Computed values

the AlBNP(11-20) surface (P3m1, #156) (7.9 Å film) was studied in rev-vdW-DF2, where its theoretical smallest direct gap equals 1.756 eV.
Within PBE0@PBE, a 2D sheet of MoO3-II (P2_1/m, #11) (2 layers) is found to have a theoretical smallest direct gap of 4.871 eV. In the lab, MoO3 (orthorhombic alpha-MoO3, Pnma) shows a smallest direct gap of 3.2 eV (nanostructure, diffuse reflectance spectroscopy).
the Cd2Hg2SeTe3(11-20) surface (P3m1, #156) (4.5 Å film) was studied in AM05, where its theoretical smallest direct gap equals 2.154 eV.
trirutile MgTa2O6 was studied in DFT-PBE, where its theoretical smallest direct gap equals 3.005 eV. When it is measured, the optical gap is 4.28 eV (at an unstated temperature, from the absorption edge in transmission, on a single crystal).
the CdHgSTe(11-20) surface (R3m, #160) (4.4 Å film) was studied in DFT-HSE06, where its theoretical smallest direct gap equals 2.371 eV.
the Al2GeSiO7(010) surface (Cm, #8) (3.9 Å film) was studied in DFT (LDA) (remark: doubtful: the cell's symmetry or starting geometry may have kept it from a lower structure), where its theoretical smallest direct gap equals 1.157 eV.
the Al2PAs(11-20) surface (R3m, #160) (5.9 Å film) was studied in DFT-HSE06, where its theoretical smallest direct gap equals 0.939 eV.
the t-ZrO2(101) surface (5.9 Å film) was studied in GLLB-SC, where its theoretical smallest direct gap equals 6.996 eV. Experimentally, ZrO2 (tetragonal, P42/nmc) has a smallest direct gap of 5.87 eV (film, nanostructure, 5 nm layers in Al2O3 nanolaminate, Al2O3 absorption subtracted, optical transmission and reflection).
A (110)-oriented film of InSb (about 11 Å thick) was studied in DFT (LDA), where its theoretical smallest direct gap equals 0.593 eV.
Within DFT-PBE, the (11-20) surface of ZnHgSeTe (R3m) (4.4 Å film) is found to have a theoretical smallest direct gap of 1.722 eV.
Within HSEsol, Ga3ScAl2N6 (P31m, #157) is found to have a theoretical smallest direct gap of 4.051 eV.
the In3NAs2(100) surface (Imm2, #44) (8.0 Å film) was studied in DFT-PBEsol, where its theoretical smallest direct gap equals 0.789 eV.